{"compound": "Al3In", "space_group": "Pm-3m", "method": "DFT-PBEsol", "volume per atom [Å³/atom]": 18.6}
{"compound": "LiMgRhSn", "space_group": "No. 216", "method": "PET-OMAD-S (machine-learned potential)", "volume per atom [Å³/atom]": 15.9}
{"compound": "D022 NbAl3", "space_group": "I4/mmm", "method": "DFT (LDA)", "volume per atom [Å³/atom]": 15.3}
{"compound": "B3 zinc oxide", "measured": "ZnO (P63mc): volume = 11.90 Å³/atom (293 K, diffraction)", "method": "MACE-MPA-0 (machine-learned potential)", "volume per atom [Å³/atom]": 12.4}
{"compound": "AlB2-type titanium diboride", "measured": "volume = 8.55 Å³/atom (diffraction)", "method": "DFT-r2SCAN", "volume per atom [Å³/atom]": 8.5}
{"compound": "Ba2TeSe", "space_group": "P4/mmm", "method": "DFT-PBEsol", "volume per atom [Å³/atom]": 38.7}
{"compound": "Ba3CaS4", "space_group": "No. 221", "method": "DFT-PBEsol", "volume per atom [Å³/atom]": 29.8}
{"compound": "aluminum", "measured": "volume = 16.41 Å³/atom (diffraction)", "method": "rSCAN", "volume per atom [Å³/atom]": 16.0}
{"compound": "rock-salt silver bromide", "space_group": "No. 225", "measured": "volume = 24.04 Å³/atom (diffraction)", "method": "DFT-PBEsol", "volume per atom [Å³/atom]": 22.8}
{"compound": "cubic Laves phase W2Zr", "system": "+1% (110) biaxial strain", "measured": "unstrained W2Zr (Fd-3m): volume = 18.36 Å³/atom (diffraction)", "method": "MACE-MPA-0 (machine-learned potential)", "volume per atom [Å³/atom]": 19.0}
{"compound": "PdSe3Sr2", "space_group": "No. 71", "method": "TPSS", "volume per atom [Å³/atom]": 27.4}
{"compound": "cubic rubidium sulfide", "measured": "volume = 37.31 Å³/atom (diffraction)", "method": "PW91", "volume per atom [Å³/atom]": 39.5}
{"compound": "Ta3Au", "space_group": "Fm-3m", "measured": "Ta3Au (Pm-3n): volume = 17.78 Å³/atom (diffraction)", "method": "PW91", "volume per atom [Å³/atom]": 18.0}
{"compound": "zinc telluride", "system": "-0.5% (001) biaxial strain", "measured": "unstrained ZnTe (F-43m): volume = 28.22 Å³/atom (diffraction)", "method": "DFT-PBEsol", "volume per atom [Å³/atom]": 27.8}
{"compound": "fcc calcium", "space_group": "No. 225", "measured": "volume = 43.63 Å³/atom (299 K, diffraction)", "method": "DFT-r2SCAN", "volume per atom [Å³/atom]": 43.2}
{"compound": "Cl4Li3Na", "space_group": "No. 221", "method": "PET-OMat-S (machine-learned potential)", "volume per atom [Å³/atom]": 18.8}
{"compound": "ceria (CeO2)", "measured": "volume = 13.19 Å³/atom (295 K, diffraction)", "method": "rev-vdW-DF2", "volume per atom [Å³/atom]": 13.6}
{"compound": "SrLa", "space_group": "P4/mmm", "method": "DFT-PBEsol", "volume per atom [Å³/atom]": 41.3}
{"compound": "hcp cadmium", "system": "at 2 GPa", "measured": "Cd (P63/mmc) at ambient pressure: volume = 21.59 Å³/atom (diffraction)", "method": "DFT (LDA)", "volume per atom [Å³/atom]": 19.8}
{"compound": "Ag3Br4K", "space_group": "No. 221", "method": "PET-OMAD-S (machine-learned potential)", "volume per atom [Å³/atom]": 25.1}
{"compound": "alpha-germanium telluride", "measured": "GeTe (Fm-3m): volume = 26.81 Å³/atom (diffraction)", "method": "MACE-MPA-0 (machine-learned potential)", "volume per atom [Å³/atom]": 28.6}
{"compound": "AlN2Sc", "space_group": "No. 129", "system": "+1.6% (001) biaxial strain", "method": "PET-OMat-S (machine-learned potential)", "volume per atom [Å³/atom]": 10.4}
{"compound": "LiMg", "space_group": "P4/mmm", "system": "1 + 1 superlattice", "method": "RPBE", "volume per atom [Å³/atom]": 20.8}
{"compound": "cubic BAs", "space_group": "F-43m", "system": "+4.5% uniaxial strain along [111]", "measured": "unstrained BAs (F-43m): volume = 13.63 Å³/atom (diffraction)", "method": "SCAN", "volume per atom [Å³/atom]": 14.1}
{"compound": "Ga2PAs", "space_group": "P-4m2", "method": "DFT-PBE", "volume per atom [Å³/atom]": 22.6}
{"compound": "L12 Pt3Y", "system": "+1% (001) biaxial strain", "measured": "unstrained Pt3Y (Pm-3m): volume = 16.84 Å³/atom (diffraction)", "method": "PET-OMAD-S (machine-learned potential)", "volume per atom [Å³/atom]": 16.9}
{"compound": "1T-LiTiS2", "space_group": "P-3m1", "system": "+1.6% biaxial strain in the (11-20) plane", "measured": "unstrained LiTiS2 (P-3m1): volume = 16.03 Å³/atom (diffraction)", "method": "DFT (LDA)", "volume per atom [Å³/atom]": 15.2}
{"compound": "rocksaline MgMoN2", "system": "-1% (0001) biaxial strain", "measured": "unstrained MgMoN2 (P63/mmc): volume = 9.68 Å³/atom (298 K, diffraction)", "method": "PET-MAD-S 1.6 (machine-learned potential)", "volume per atom [Å³/atom]": 9.5}
{"compound": "C2NbTi", "space_group": "No. 123", "method": "PET-OMAD-S (machine-learned potential)", "volume per atom [Å³/atom]": 10.5}
{"compound": "Ga", "space_group": "Cmce", "measured": "volume = 19.47 Å³/atom (diffraction)", "method": "DFT-r2SCAN", "volume per atom [Å³/atom]": 19.2}
{"compound": "zinc-blende GeSi", "system": "+0.5% (001) biaxial strain", "method": "DFT (LDA)", "volume per atom [Å³/atom]": 20.7}
{"compound": "fluorite-type nickel disilicide", "system": "-2.25% strain applied along the [001] axis", "measured": "unstrained NiSi2 (Fm-3m): volume = 13.17 Å³/atom (diffraction)", "method": "DFT-r2SCAN", "volume per atom [Å³/atom]": 13.0}